AM05 gives A15 V3Ga in Pm-3n an E<sub>f</sub> of -0.21 eV per atom.
AM05 gives RbBO2 in R-3c a computed minimum direct energy gap of 4.05 eV.
HSEsol gives andradite (Fe<sub>2</sub>Ca<sub>3</sub>Si<sub>3</sub>O<sub>12</sub>) a m<sub>spin</sub>(Fe) of 4.08 Bohr magnetons.
r2SCAN+D4 gives 211 MAX phase AlTi<sub>2</sub>C an average volume per atom of 13.8 Å^3/atom.
As measured, Pb2V2O11Se2 (triclinic) has a band gap of 2.39 eV. CAM-B3LYP predicts that Pb<sub>2</sub>V<sub>2</sub>O<sub>11</sub>Se<sub>2</sub> in P-1, no. 2 (at the r2SCAN geometry) has a computed energy band gap of 6.68 eV.
LAK predicts that Cs2HfF6 in P-3m1 has an E<sub>f</sub> of -3.82 eV per atom.
Experimentally, CeSi (Pnma) has a = 8.301, b = 3.966, c = 5.965 Å (295 K, neutron powder diffraction, on the paper's own axes). r2SCAN+rVV10 predicts that cerium monosilicide in Pnma, no. 62 has an a-axis lattice constant of 8.285 Å, a b-axis length of 3.930 Å and a unit-cell parameter c of 5.927 Å.
rVV10 gives β-MnS in F-43m a computed minimum direct energy gap of 1.16 eV.
Experimentally, Fe2CuS3 (Pnma) has a = 6.231, b = 11.117, c = 6.467 Å (single crystal, 293 K, single-crystal X-ray diffraction, on the paper's own axes). vdW-DF-cx gives cubanite (Fe<sub>2</sub>CuS<sub>3</sub>) an a-axis lattice constant of 6.173 Å, a b-axis length of 10.755 Å and a unit-cell parameter c of 6.225 Å.
When PbTaSe2 (P-6m2) is measured, a = 3.44, c = 9.35 Å (diffraction). optB88-vdW predicts that PbTaSe2 in P-6m2 has an a-axis lattice constant of 3.480 Å and a unit-cell parameter c of 9.477 Å.
In experiments on SiC (F-43m), the shear modulus is 192 GPa (zinc blende (3C, beta), quoted earlier experiment), the Young's modulus is 390 GPa (β, zincblende, approximate), the Poisson's ratio is 0.19 (β), the C11 is 399 GPa (3C, Brillouin spectroscopy) and the C12 is 132 GPa (give or take 10). optB86b-vdW gives 3C-carborundum an aggregate shear modulus of 188 GPa, an E (polycrystalline average) of 436 GPa, an isotropic transverse contraction ratio of 0.162, an elastic tensor component C<sub>11</sub> of 385 GPa, an elastic tensor component C<sub>12</sub> of 129 GPa and an elastic tensor component C<sub>13</sub> of 129 GPa.
In experiments on GdAs (Fm-3m), the volume is 25.08 Å³/atom (diffraction). LAK gives B1 gadolinium monoarsenide an average volume per atom of 26.6 Å^3/atom.